DFT results

[r²SCAN] Ba4Ir2Pt2C3N [Fmmm] (remark: doubtful: two programs disagree under PBEsol): formation energy from the elements = -0.4 eV/atom
[GGA-PBEsol] SrPd₄O₈ [R3̄m]: formation energy from the elements = -0.8 eV/atom
[r²SCAN] Hf₄SeS [P6̄m2]: volume per atom = 20 Å3/atom
[mBEEF] CaMg₂P₂O₈ [P3̄]: volume per atom = 14 Å3/atom
[MACE-MPA-0 (machine-learned potential)] Ba₂GeO₄ [I4/mmm], uniaxial strain ∥ [001]: +1% (remark: without LO-TO splitting): maximum zone-center phonon frequency (no LO-TO splitting) = 498 1/cm
[PET-MAD-S 1.6 (machine-learned potential)] Pb₈S₃Se₄Te [R3m]: bulk modulus B0 = 49 GPa
[DFT-LDA] InAlSb₂ [P4̄m2], (001) biaxial strain, ε = -0.8%: calculated direct band gap = 0.359 eV
[r²SCAN] Sc2InN3 [Immm], -1.6% biaxial strain in the (010) plane: strain energy = 8.070 meV per atom, average in-plane stress (σxx + σyy)/2 (tensile > 0) = -6.775 GPa
[MS0] Y₂AgO₂ [I4/mmm]: volume per atom = 18 Å3/atom
[optPBE-vdW] Mg₃CdO₄ [Imm2]: directional harmonic mean hole mass ⟨1/mh*⟩⁻¹ = 2.012 m_e
[SCAN] Sr2BiNbO6 [R-3]: directional harmonic mean hole mass ⟨1/mh*⟩⁻¹ = 0.432 m_e
[SevenNet-l3i5 (machine-learned potential)] NbZrN [P4/nmm]: polycrystalline shear modulus in the Voigt-Reuss-Hill approximation = 68.15 GPa, Young's modulus (Voigt–Reuss–Hill average) = 171.2 GPa, stiffness matrix element C11 = 255.4 GPa, stiffness matrix element C12 = 134.3 GPa, stiffness matrix element C13 = 46.61 GPa, stiffness matrix element C33 = 156.1 GPa
[WC] AgIn₅ [P6̄2m]: DOS near EF (about ±0.2 eV) = 0.442 states/eV per atom
[DFT-LDA] CdZnGe₂Sb₄ [I4̄]: stiffness matrix element C44 = 35.05 GPa, ν_VRH = 0.281, polycrystalline longitudinal sound velocity = 3.899 km s⁻¹, vt (polycrystal) = 2.152 km s⁻¹, Debye temperature ΘD from the average sound velocity = 233.2 K
[r²SCAN] CdSnSiO₅ [C2/c], uniaxial strain ∥ [001]: -0.8% (remark: without LO-TO splitting): maximum zone-center phonon frequency (no LO-TO splitting) = 959 1/cm
[HSE] Ta₃AlC₂ MAX phase, uniaxial strain ∥ [11̄00]: +1%: calculated VBM–CBM gap = 0.0 eV
[DFT-LDA] V3Ru [Immm]: DOS near EF (about ±0.2 eV) = 0.628 states/eV per atom, mean magnitude of the group velocity on the Fermi surface = 4.596 10⁵ m/s
[GGA-PBEsol] Al₂Ga₃N₃O₃ [Pmm2]: relative permittivity εr (electronic contribution, averaged over directions) = 4.225, static refractive index n(0) averaged over directions = 2.055
[GGA-PBEsol] Na₃ScP₂O₈ [C2/m]: vt (polycrystal) = 3.648 km s⁻¹, Debye temperature ΘD from the average sound velocity = 530.2 K
[DFT-LDA] Rb2Li2SiO4 [C2/m]: directional harmonic mean hole mass ⟨1/mh*⟩⁻¹ = 1.949 m_e
[r²SCAN] NiCo₂Cd₃ [P4/mmm], keeping the NiCo₂Al₃ lattice: net magnetic moment μ = 0.3 Bohr magnetons per atom
[r²SCAN] BeLi₂Cl₄ [I4̄2m]: calculated density = 1.803 g/cm³, ⟨dNN⟩ = 2.131 Å, lattice parameter a = 5.647 Å, c-axis lattice parameter = 9.513 Å, first-shell ⟨d⟩ at the Cl site = 2.032 Å
[HSE] Cs₂SCl₄Br₂ [I4/mmm]: lowest zone-centre optic mode frequency (negative when imaginary) = 37.00 1/cm
[HISS] LaOF [P4/nmm]: calculated VBM–CBM gap = 4.5 eV
[HSE] Ti₃C₂ [R3̄m]: calculated VBM–CBM gap = 0.0 eV
[PET-OMAD-S (machine-learned potential)] SrMgAg₂Ga₂ [P3̄m1]: bulk modulus B0 = 53 GPa
[PET-OMat-S (machine-learned potential)] La₂PdTe [R3̄m]: stiffness matrix element C44 = 17.20 GPa, ν_VRH = 0.350, polycrystalline longitudinal sound velocity = 3.253 km s⁻¹, vt (polycrystal) = 1.561 km s⁻¹, Debye temperature ΘD from the average sound velocity = 165.4 K
[DFT-LDA] LaAl₃ [Pmmn]: formation energy from the elements = -0.4 eV/atom; vs observed: LaAl3 (P63/mmc): formation enthalpy = -176 kJ/mol (powder, direct calorimetry)
[r²SCAN] Ta₄WMoCu₂ [Amm2]: total EPC strength λ = 0.489, electronic mean free path at T = 300 K = 4.025 nm
[PBEsol+SOC] Hf2FePd9 [P-3m1] (remark: not the ground state): net magnetic moment μ = 0.4 Bohr magnetons per atom
[GGA-PBEsol] CdZn5STe3Se2 [Cm]: effective mass of electrons = 0.09 m_e
[HSEsol] CuHg2BS4 [I-4]: calculated VBM–CBM gap = 1.4 eV